Simulation summary

According to revPBE+D3(BJ), rhombohedral SrMgSeTe (space group R3m) has a volume per atom of 27.5 Å^3/atom.
At the LDA level, hexagonal HfSeTe (space group P-6m2) shows a volume per atom of 25.6 Å^3/atom.
At the LDA level, rhombohedral ordered Sn0.0625Ge0.1875Si0.75 (space group R3m) (+1.5% (0001) biaxial strain) shows a volume per atom of 21.2 Å^3/atom.
At the EAM (force field) level, tetragonal Fe6PtNi (space group P4/mmm) (+0.75% uniaxial strain parallel to [110]) (remark: doubtful: it relaxed to a cell whose proportions differ from the given one's by over 8%) shows a volume per atom of 11.5 Å^3/atom.
According to PET-OMat-S+D3(BJ) (machine-learned potential), CuBiSCl2 (space group Cmcm) (+1% uniaxial strain along [100]) has a volume per atom of 21.2 Å^3/atom. Experiment gives unstrained CuBiSCl2 (Cmcm) a volume of 21.81 Å³/atom (diffraction).
At the PET-MAD-S 1.6 (machine-learned potential) level, monoclinic IrNiGeSi (space group Pm) (-1.5% (001) biaxial strain) shows a volume per atom of 13.6 Å^3/atom.
According to LDA, monoclinic TaVS5 (space group Pm) has a volume per atom of 19.3 Å^3/atom.
At the PBEsol level, monoclinic TaNbO5 (space group Pm) shows a volume per atom of 13.8 Å^3/atom.
At the PBE level, rhombohedral NaBiSe2 (space group R-3m) shows a volume per atom of 27.6 Å^3/atom.
According to PBEsol, Pt2AgZn (space group P4/mmm) has a volume per atom of 14.9 Å^3/atom.
At the r2SCAN level, rhombohedral NbMoAl10 (space group R-3) shows a volume per atom of 15.5 Å^3/atom.
According to MACE-MPA-0 (machine-learned potential), tetragonal RhCo (space group P4/mmm) has a volume per atom of 12.8 Å^3/atom.
At the PET-OMat-S (machine-learned potential) level, hexagonal InFeO3 (space group P6_3/mmc) (-3% (0001) biaxial strain) shows a volume per atom of 11.9 Å^3/atom. As measured, unstrained InFeO3 (P63/mmc) has a volume of 11.67 Å³/atom (296 K, diffraction).
According to MACE-MPA-0 (machine-learned potential), orthorhombic Pb2CGe (space group Pmn2_1) has a volume per atom of 24.4 Å^3/atom.
At the CHGNet 0.3.0 (machine-learned potential) level, hexagonal close-packed titanium shows a volume per atom of 17.4 Å^3/atom. Experiment gives it a volume of 17.64 Å³/atom (diffraction).
According to r2SCAN, tetragonal In2AlN3 (space group I-4m2) has a volume per atom of 13.7 Å^3/atom.
At the PBEsol level, hexagonal LiCo6B4 (space group P-6m2) (remark: doubtful) shows a volume per atom of 8.4 Å^3/atom.
According to r2SCAN, rhombohedral Nb2WMo2 (space group R-3m) (-2% (0001) biaxial strain) has a volume per atom of 16.3 Å^3/atom.
At the revPBE+D3(BJ) level, orthorhombic ordered Ge0.5Si0.5O2 (space group Cmmm) shows a volume per atom of 8.7 Å^3/atom.
At the Tersoff (force field) level, 15R-silicon carbide (+1.5% (0001) biaxial strain) shows a volume per atom of 10.6 Å^3/atom. As measured, unstrained SiC (P3m1) has a volume of 10.34 Å³/atom (diffraction).
According to PET-OMat-S (machine-learned potential), rhombohedral gallium(III) nitride (space group R-3m) has a volume per atom of 12.3 Å^3/atom. When GaN (P63mc) is measured, the volume is 11.52 Å³/atom (diffraction).
According to MACE-MPA-0 (machine-learned potential), tetragonal HfSnSi2O8 (space group I-4m2) (-1.5% (001) biaxial strain) has a volume per atom of 10.8 Å^3/atom.
According to WC, orthorhombic ordered Cd0.25Zn0.75O (space group Amm2) has a volume per atom of 13.2 Å^3/atom.
According to PBEsol, tetragonal SrFeO2 (space group P4/mmm) has a volume per atom of 12.9 Å^3/atom. When it is measured, the volume is 13.84 Å³/atom (diffraction).
At the PBE+D3(BJ) level, ZrSnS4 (space group P2/m) (+2% uniaxial strain along [001]) shows a volume per atom of 22.5 Å^3/atom.
According to PBE, cubic ScPb2TaO6 (space group Fm-3m) has a volume per atom of 13.8 Å^3/atom.
According to PBE, Sc2O2S (space group I4/mmm) has a volume per atom of 14.2 Å^3/atom. Experiment gives Sc2O2S (P63/mmc) a volume of 13.43 Å³/atom (diffraction).
According to rigid-ion Morse (force field), rhombohedral Mg2Zn5O7 (space group R3m) (+1% (10-10) biaxial strain) has a volume per atom of 11.9 Å^3/atom.
According to r2SCAN, BaSrZr2O6 (space group R3m) has a volume per atom of 14.6 Å^3/atom.
According to PBE+U, monoclinic EuGa2Al2O7 (space group C2/c) has a volume per atom of 14.1 Å^3/atom.
According to r2SCAN, trigonal silver aluminum disulfide (space group P3m1) has a volume per atom of 18.3 Å^3/atom. As measured, it has a volume of 18.14 Å³/atom (diffraction).
According to PBEsol, tetragonal CsScCl4 (space group P4_2/nmc) (-1% (001) biaxial strain) has a volume per atom of 36.7 Å^3/atom.